WAlB [Cmcm] | PET-OMAD-S (machine-learned potential) | shear modulus (Hill average) 148.8 GPa | Young's modulus (Hill average) 364.7 GPa | Poisson's ratio (Hill average) 0.225 | longitudinal speed of sound in a polycrystal 6.272 km/s | transverse speed of sound in a polycrystal 3.735 km/s | elastic Debye temperature 545.4 K
AgAlS2 [P3m1], -0.75% uniaxial strain along [0001] | r²SCAN | energy relative to the unstrained cell 0.535 meV/atom | uniaxial stress, positive in tension -1.220 GPa
NiAs-type SnCu [P63/mmc] | PW91 | density of states within about 0.2 eV of the Fermi level 0.343 states/eV per atom | mean Fermi velocity 11.48 10⁵ m/s
MgZnSe$_{2}$ [R$\bar{3}$m, rhombohedral], biaxially strained by +1% in the (0001) plane | GGA-PBEsol | lattice constant a 3.831 Å | lattice constant c 18.46 Å | density 5.256 g/cm³ | mean distance to the nearest neighbour 2.676 Å | shortest distance from Mg to its first shell of neighbours 2.732 Å | longest distance from Mg to its first shell of neighbours 2.732 Å
B2 CoAl [Pm-3m], +1.5% uniaxial strain along [110] | SevenNet-l3i5 (machine-learned potential) | lowest optical phonon at the zone centre (negative if imaginary) 283.2 cm⁻¹
TiO (titanium monoxide) [P6$_{3}$/mmc, hexagonal] | r²SCAN | volume 9.6 Å³/atom; vs observed: TiO (Fm-3m): volume 9.11 Å³/atom (diffraction)
NaNCO [R3m, rhombohedral], at a pressure of 4 GPa | HSE06@PBE | theoretical band gap 6.09 eV
hcp zinc | GGA-PBE | volume 14.6 Å³/atom; vs observed: volume 15.21 Å³/atom (diffraction)
tetragonal diplatinum silicide, biaxially strained by +1.5% in the (001) plane | revPBE | theoretical band gap 0.00 eV
alpha-boron, (10$\bar{1}$0)-plane biaxial strain: -2.4%, cell clamped out of plane | GGA-PBEsol | mean distance to the nearest neighbour 1.694 Å | shortest distance from B to its first shell of neighbours 1.630 Å | longest distance from B to its first shell of neighbours 1.973 Å
Ti$_{2}$AgAl [P3m1, trigonal] | r2SCAN+SOC | formation energy -0.10 eV/atom
B1 barium sulfide | GGA-PBE | volume 33.2 Å³/atom; vs observed: volume 32.58 Å³/atom (diffraction)